We ran DFT (PBE) on Al2 In1 O6 Sc1 (P21/c) and found that its average volume per atom is 11.3 A^3/atom.
We ran DFT (PBEsol) on Ge1 Hf1 O8 Si1 Zr1 (I-4m2) and found that its average volume per atom is 11.2 A^3/atom.
When Hg2 S1 Se2 Te1 Zn2 (R3m) is calculated with r2SCAN+D3(BJ), the average volume per atom is 26.2 A^3/atom.
We ran PBE+D3(BJ) on BiNbTe3Se (Pmn21) and found that its average volume per atom is 28.9 A^3/atom.
We ran MACE-MPA-0 (machine-learned potential) on Ca1 O6 Pb1 Ti1 Zr1 (Pm) (remark: doubtful: it relaxed to a cell whose proportions differ from the given one's by over 8%) and found that its average volume per atom is 14.7 A^3/atom.
We ran DFT (PBEsol) on Al1 N4 Sc2 Y1 (I4/mmm) and found that its average volume per atom is 11.4 A^3/atom.
We ran r2SCAN meta-GGA on ordered Si0.375Ge0.625 (P-43m) and found that its average volume per atom is 21.8 A^3/atom.
As measured, EuTe (Fm-3m) has a volume of 35.68 Å³/atom (diffraction). We ran MACE-MPA-0 (machine-learned potential) on EuTe (Fm-3m) and found that its average volume per atom is 34.7 A^3/atom.
Experimentally, SnSe2 (P-3m1) has a volume of 25.74 Å³/atom (diffraction). When CdI2-type tin diselenide is calculated with PBEsol+D3, the average volume per atom is 24.5 A^3/atom.
We ran PET-OMAD-S (machine-learned potential) on ordered MgSe0.5Te0.5 (P-6m2) and found that its average volume per atom is 23.0 A^3/atom.
When B2 W0.5Mo0.5 (Pm-3m) is calculated with r2SCAN meta-GGA, the average volume per atom is 15.8 A^3/atom.
Measurements on KCl (Fm-3m) find a volume of 30.94 Å³/atom (diffraction). We ran PET-MAD-S 1.6 (machine-learned potential) on potassium chloride and found that its average volume per atom is 31.1 A^3/atom.
We ran DFT (PBEsol) on ordered Sn0.25Si0.75 (P-4m2) and found that its average volume per atom is 18.1 A^3/atom.
When TiPtSi2 (Pmn21) is calculated with DFT (PBEsol), the average volume per atom is 14.2 A^3/atom.
We ran DFT (PBE) on Mo1 N2 Nb1 (P63/mmc) and found that its average volume per atom is 10.5 A^3/atom.
We ran r2SCAN meta-GGA on Cd1 Hg2 Se1 Te2 (P3m1) and found that its average volume per atom is 33.3 A^3/atom.
We ran MACE-MPA-0 (machine-learned potential) on Br2 Cl1 Cs1 Pb1 (P4/mmm) and found that its average volume per atom is 41.6 A^3/atom.
When CeFeCoP2 (I-4m2) is calculated with DFT (PBE), the average volume per atom is 15.0 A^3/atom.
When Ta2 W1 (P4/mmm) is calculated with MACE-MPA-0 (machine-learned potential), the average volume per atom is 17.5 A^3/atom.
When ZrN (Fm-3m) is measured, the volume is 11.99 Å³/atom (diffraction). We ran DFT (PBE) on rock-salt zirconium nitride (Fm-3m) and found that its average volume per atom is 12.0 A^3/atom.
We ran PET-OMAD-S (machine-learned potential) on ordered Sn0.125Si0.375Ge0.5 (P-43m) and found that its average volume per atom is 22.9 A^3/atom.
We ran EAM (force field) on Mo1 W2 (P-3m1) and found that its average volume per atom is 15.9 A^3/atom.
Experiment gives Ge2N2O (Cmc21) a volume of 13.68 Å³/atom (diffraction). When Ge2N2O (Cmc21) is calculated with DFT-LDA, the average volume per atom is 13.3 A^3/atom.
We ran DFT (PBE) on Hg2 S1 Se2 Zn1 (Cm) and found that its average volume per atom is 26.9 A^3/atom.
When NbLi (Pm-3m) is calculated with SevenNet-0 (machine-learned potential), the average volume per atom is 15.2 A^3/atom.
In the lab, KAlF4 (P4/mbm) shows a volume of 13.06 Å³/atom (diffraction). When potassium tetrafluoroaluminate (P4/mbm) is calculated with DFT (PBEsol), the average volume per atom is 13.1 A^3/atom.
When chalcopyrite GaP0.5As0.5 is calculated with SevenNet-l3i5 (machine-learned potential), the average volume per atom is 22.1 A^3/atom.
We ran DFT (PBE) on Cu1 S1 Se1 Zn1 (P3m1) and found that its average volume per atom is 20.6 A^3/atom.
We ran DFT (PBE) on B2 Ta3 (P4/mbm) and found that its average volume per atom is 12.7 A^3/atom.
We ran SevenNet-0 (machine-learned potential) on Co3 Ir1 (Cmc21) and found that its average volume per atom is 11.7 A^3/atom.
When Ag1 Cs5 S3 (P-62m) is calculated with DFT (PBE), the average volume per atom is 42.9 A^3/atom.
Experiment gives ZnS (F-43m) a volume of 19.78 Å³/atom (diffraction). We ran PET-MAD-S 1.6 (machine-learned potential) on cubic zinc sulfide and found that its average volume per atom is 19.6 A^3/atom.